## orthorhombic VSi in Cmmm, orthorhombic
LDA results
remark: without LO-TO splitting
top optical phonon: 439 cm⁻¹

## tetragonal NaCuLu2O4 in I-4m2, tetragonal
MACE-MPA-0 (machine-learned potential) results
remark: without LO-TO splitting
top optical phonon: 438 cm⁻¹

## rhombohedral Nb3W3PtAl in R3, rhombohedral
SevenNet-l3i5 (machine-learned potential) results
remark: without LO-TO splitting
top optical phonon: 306 cm⁻¹

## orthorhombic TaSiCSn in Pmm2, orthorhombic
PET-OMat-S (machine-learned potential) results
remark: without LO-TO splitting
top optical phonon: 807 cm⁻¹

## trigonal ordered WSe0.5Te1.5 in P3m1, trigonal, at 4.5 GPa
r2SCAN+D3(BJ) results
remark: without LO-TO splitting
top optical phonon: 287 cm⁻¹

## perovskite potassium tantalate, +2.4% biaxial strain in the (111) plane, other dimensions held
PBEsol results
remark: doubtful; without LO-TO splitting
top optical phonon: 482 cm⁻¹
lab value: unstrained KTaO3 (Pm-3m): highest zone-centre phonon 543 cm⁻¹ (powder, 300 K, infrared reflectivity)

## orthorhombic CuCdZnO3 in Imm2, orthorhombic
MACE-MPA-0 (machine-learned potential) results
remark: doubtful: it relaxed to a cell whose proportions differ from the given one's by over 8%; without LO-TO splitting
top optical phonon: 430 cm⁻¹

## zincblende iron mononitride, +1.6% uniaxial strain along [110], other dimensions held
PET-OMat-S (machine-learned potential) results
remark: without LO-TO splitting
top optical phonon: 596 cm⁻¹

## hexagonal yttrium monotelluride (YTe) in P-6m2, hexagonal, +1.5% biaxial strain in the (0001) plane
MACE-MPA-0 (machine-learned potential) results
remark: without LO-TO splitting
top optical phonon: 136 cm⁻¹

## tetragonal Sr2RuNbO6 in I4/m, tetragonal
SevenNet-l3i5 (machine-learned potential) results
remark: without LO-TO splitting
top optical phonon: 728 cm⁻¹

## tetragonal WNi in P4/mmm, tetragonal, -1.6% biaxial strain in the (001) plane
CHGNet 0.3.0 (machine-learned potential) results
remark: without LO-TO splitting
top optical phonon: 171 cm⁻¹

## hexagonal SrAu2 in P6/mmm, hexagonal, -0.5% biaxial strain in the (0001) plane
r2SCAN results
remark: without LO-TO splitting
top optical phonon: 126 cm⁻¹

## rhombohedral Ni2Cu3Al2 in R3m, rhombohedral
PET-OMat-S (machine-learned potential) results
remark: without LO-TO splitting
top optical phonon: 343 cm⁻¹

## trigonal Cd2HgS3 in P3m1, trigonal, +1% biaxial strain in the (0001) plane
Stillinger-Weber (force field) results
remark: without LO-TO splitting
top optical phonon: 371 cm⁻¹

## hexagonal La2O3 in P-3m1, -2.4% biaxial strain in the (0001) plane
PBE results
remark: without LO-TO splitting
top optical phonon: 442 cm⁻¹
lab value: unstrained La2O3 (P-3m1): highest zone-centre phonon 408 cm⁻¹ (single crystal, Raman spectroscopy)

## Al4TeSe2S in P3m1
PBE+D3(BJ) results
remark: without LO-TO splitting
top optical phonon: 461 cm⁻¹

## tetragonal Mg2CdZnO4 in P4/mmm, tetragonal, +3% biaxial strain in the (001) plane
LDA results
remark: without LO-TO splitting
top optical phonon: 649 cm⁻¹

## tetragonal ordered HgSe0.5S0.5 in P-4m2, tetragonal, -3.6% biaxial strain in the (100) plane
Stillinger-Weber (force field) results
remark: without LO-TO splitting
top optical phonon: 348 cm⁻¹

## LaTaO4 in P-4m2, on the lattice of LuTaO4
PBEsol results
remark: without LO-TO splitting
top optical phonon: 757 cm⁻¹
lab value: unstrained LaTaO4 (P21/c): highest zone-centre phonon 832 cm⁻¹ (polycrystal, 97.5% dense, infrared reflectivity fit)

## tetragonal La2CrFeO6 in P4/mmm, tetragonal
SevenNet-l3i5 (machine-learned potential) results
remark: not the ground state; without LO-TO splitting
top optical phonon: 692 cm⁻¹

## ordered WTe0.5Se1.5, 2D form
Stillinger-Weber (force field) results
remark: without LO-TO splitting
top optical phonon: 353 cm⁻¹

## anatase titanium dioxide in I41/amd, tetragonal
PBE results
remark: without LO-TO splitting
top optical phonon: 601 cm⁻¹
lab value: highest zone-centre phonon 639 cm⁻¹ (anatase, powder, Raman)

## trigonal ordered In0.5Al0.5N in P3m1, trigonal, +1% biaxial strain in the (0001) plane
LDA results
remark: without LO-TO splitting
top optical phonon: 711 cm⁻¹

## cubic silver tantalate, -3% biaxial strain in the (001) plane
CHGNet 0.3.0 (machine-learned potential) results
remark: without LO-TO splitting
top optical phonon: 635 cm⁻¹

## orthorhombic gallium (Ga) in Cmce, orthorhombic, +1% uniaxial strain along [010]
PET-OMat-S (machine-learned potential) results
remark: without LO-TO splitting
top optical phonon: 221 cm⁻¹
lab value: unstrained Ga (Cmce): highest zone-centre phonon 246 cm⁻¹ (Raman scattering)

## orthorhombic TeGeO4 in Cmmm, orthorhombic
SevenNet-0 (machine-learned potential) results
remark: without LO-TO splitting
top optical phonon: 592 cm⁻¹

## ScGaAl2N4 in P3m1
SevenNet-0 (machine-learned potential) results
remark: without LO-TO splitting
top optical phonon: 781 cm⁻¹

## cubic ordered Sn0.125Si0.375Ge0.5 in P-43m, cubic, +1% biaxial strain in the (001) plane
PBEsol results
remark: without LO-TO splitting
top optical phonon: 380 cm⁻¹

## rhombohedral Sn2Ge3Se3Te2 in R3m, rhombohedral
PET-OMAD-S (machine-learned potential) results
remark: without LO-TO splitting
top optical phonon: 178 cm⁻¹

## trigonal Mn3Co2Ni in P-3m1, trigonal
SevenNet-0 (machine-learned potential) results
remark: without LO-TO splitting
top optical phonon: 212 cm⁻¹

## Ge3N4 in P31c, -0.5% biaxial strain in the (0001) plane
LDA results
remark: without LO-TO splitting
top optical phonon: 902 cm⁻¹
lab value: unstrained Ge3N4 (Fd-3m): highest zone-centre phonon 854 cm⁻¹ (polycrystal, Raman)

## indium monoselenide (InSe), 2D form
PBEsol results
remark: without LO-TO splitting
top optical phonon: 226 cm⁻¹